First-principles data

We ran MACE-MPA-0 (machine-learned potential) on Ga2PN (P-4m2) (at 8 GPa) and found that its lowest zone-center optical phonon frequency (negative if imaginary) is 101.7 1/cm.

When Ta2GaScO8 (Imm2) is calculated with SevenNet-0 (machine-learned potential), the lowest zone-center optical phonon frequency (negative if imaginary) is 92.90 1/cm.

We ran DFT-PBEsol on In2ScYN4 (R-3m) (-3% uniaxial strain along [11-20]) and found that its lowest zone-center optical phonon frequency (negative if imaginary) is 79.46 1/cm, its mean clamped-ion dielectric constant is 8.952 and its long-wavelength index of refraction (isotropic average) is 2.992.

We ran DFT-PBE on a two-dimensional (2D) nanosheet of In2SeS and found that its lowest zone-center optical phonon frequency (negative if imaginary) is 38.83 1/cm.

When HfGeO4 (P2/c) is calculated with MACE-MPA-0 (machine-learned potential), the lowest zone-center optical phonon frequency (negative if imaginary) is 93.72 1/cm.

We ran MACE-MPA-0 (machine-learned potential) on CV2 (P-3m1) (+2.25% biaxial strain in the (0001) plane, other dimensions held) and found that its lowest zone-center optical phonon frequency (negative if imaginary) is 183.5 1/cm.

We ran PET-OMat-S+D3(BJ) (machine-learned potential) on MoWSe3Te (P3m1) (-0.75% uniaxial strain along [1-100]) and found that its lowest zone-center optical phonon frequency (negative if imaginary) is 24.01 1/cm.

When ZnHgTe2 (R3m) (+2.4% biaxial strain in the (11-20) plane) is calculated with MACE-MPA-0 (machine-learned potential), the lowest zone-center optical phonon frequency (negative if imaginary) is 32.71 1/cm.

When monoclinic indium monoselenide is calculated with PBE+D3(BJ), the lowest zone-center optical phonon frequency (negative if imaginary) is 51.73 1/cm.

We ran PET-OMAD-S (machine-learned potential) on bismuth oxide (Bi2O3) (P-3m1) and found that its lowest zone-center optical phonon frequency (negative if imaginary) is 62.63 1/cm.

When AuLi3 (Fm-3m) is calculated with r²SCAN+D4 (remark: doubtful), the lowest zone-center optical phonon frequency (negative if imaginary) is 184.4 1/cm.

We ran PET-OMat-S (machine-learned potential) on MgCd3S2Se2 (Cmm2) and found that its lowest zone-center optical phonon frequency (negative if imaginary) is 46.23 1/cm.

When MoSi2C3 (P3m1) is calculated with PET-OMat-S (machine-learned potential), the lowest zone-center optical phonon frequency (negative if imaginary) is 57.53 1/cm.

When Mo7WN8 (P3m1) is calculated with MACE-MPA-0 (machine-learned potential), the lowest zone-center optical phonon frequency (negative if imaginary) is 52.26 1/cm.

We ran PBE+D3(BJ) on NbSnS2Se2 (P3m1) and found that its lowest zone-center optical phonon frequency (negative if imaginary) is 25.55 1/cm.

When Cd2Ti2P3Cl3 (C2/m) is calculated with PBE+D3(BJ), the lowest zone-center optical phonon frequency (negative if imaginary) is -75.98 1/cm.

We ran MACE-MPA-0 (machine-learned potential) on HfTi2SrO6 (R32) and found that its lowest zone-center optical phonon frequency (negative if imaginary) is -186.0 1/cm.

Experimentally, unstrained YAlO3 (orthorhombic distorted perovskite (Pbnm), Pnma) has an electronic permittivity of 3.625 (single crystal, along b, 300 K, spectroscopic ellipsometry). We ran DFT-PBEsol on YAlO3 (P3m1) (-1% biaxial strain in the (0001) plane) and found that its lowest zone-center optical phonon frequency (negative if imaginary) is 138.3 1/cm and its mean clamped-ion dielectric constant is 4.042.

When CdMg3 (Pm-3m) (+0.8% uniaxial strain along [001]) is calculated with CHGNet 0.3.0 (machine-learned potential), the lowest zone-center optical phonon frequency (negative if imaginary) is 39.43 1/cm.

We ran EAM (force field) on Pd2CoFe (I-4m2) and found that its lowest zone-center optical phonon frequency (negative if imaginary) is 154.5 1/cm.

When Pb2GeSe3 (P-3m1) is calculated with DFT (LDA), the lowest zone-center optical phonon frequency (negative if imaginary) is -32.49 1/cm.

We ran PBE+D3(BJ) on wurtzite copper(I) chloride and found that its lowest zone-center optical phonon frequency (negative if imaginary) is 29.29 1/cm.

When TiSr3O5 (I4/mcm) is calculated with rigid-ion Morse (force field), the lowest zone-center optical phonon frequency (negative if imaginary) is -62.02 1/cm.

We ran MACE-MPA-0 (machine-learned potential) on MgZnAl4O8 (F-43m) and found that its lowest zone-center optical phonon frequency (negative if imaginary) is 195.2 1/cm.

We ran DFT-PBE on MoNi6Si6 (P6/mmm) (+1.2% biaxial strain in the (0001) plane) and found that its lowest zone-center optical phonon frequency (negative if imaginary) is -76.67 1/cm.

We ran PET-OMAD-S (machine-learned potential) on TaHfSi2 (Cmmm) and found that its lowest zone-center optical phonon frequency (negative if imaginary) is -51.02 1/cm.

Experiment gives BPO4 (I-4) an electronic permittivity of 2.7 (tetragonal I-4, single crystal, in the basal plane, 300 K, FTIR reflectivity), a refractive index of 1.597 (high-cristobalite type, at 589 nm, mean index) and a size of the birefringence of 0.0056 (at 589 nm). When cristobalite-like boron phosphate is calculated with DFT (r2SCAN), the lowest zone-center optical phonon frequency (negative if imaginary) is 238.2 1/cm, the mean clamped-ion dielectric constant is 2.529, the long-wavelength index of refraction (isotropic average) is 1.590 and the birefringence n_∥ − n_⊥ relative to the optic axis is 0.007.

When ZnHg2S2Se (P3m1) (-3% uniaxial strain along [1-100], other dimensions held) is calculated with PET-OMat-S (machine-learned potential), the lowest zone-center optical phonon frequency (negative if imaginary) is 22.43 1/cm.

When ZnCdSe2 (P3m1) is calculated with DFT (r2SCAN), the lowest zone-center optical phonon frequency (negative if imaginary) is 42.43 1/cm.

In the lab, CaI2 (P-3m1) shows a refractive index of 1.8 (at 410 nm). We ran DFT-PBEsol on calcium iodide (CaI2) (Pnnm) and found that its lowest zone-center optical phonon frequency (negative if imaginary) is 33.42 1/cm, its mean clamped-ion dielectric constant is 3.990 and its long-wavelength index of refraction (isotropic average) is 1.998.

We ran DFT-PBE on Al2NiRu (P4/mmm) (+3% shear strain between [100] and [001]) and found that its lowest zone-center optical phonon frequency (negative if imaginary) is 156.5 1/cm.

When TiHfC2 (P4/mmm) is calculated with DFT-PBE, the lowest zone-center optical phonon frequency (negative if imaginary) is 217.7 1/cm.